Computed values

Task: estimate the PBE0@PBE result for the (110) surface of InAl2N3 (space group Cmc21) (9.8 Å film).
Answer: electron affinity 3.13 eV

Task: estimate the r2SCAN+rVV10 result for a (10-10)-oriented Cu2InAlO4 surface (space group P-3m1) (slab thickness = 13.3 Å).
Answer: electron affinity 4.27 eV

Task: estimate the PBEsol result for a two-dimensional structure of Pb4SO3.
Answer: electron affinity 2.73 eV

Task: estimate the HSE06@PBE result for a sheet of rhombohedral GeSe (space group R3m) (2 layers) (remark: doubtful).
Answer: electron affinity 4.29 eV
Experiment gives GeSe (Pnma) an electron affinity of 4.27 eV (ionisation energy less the band gap).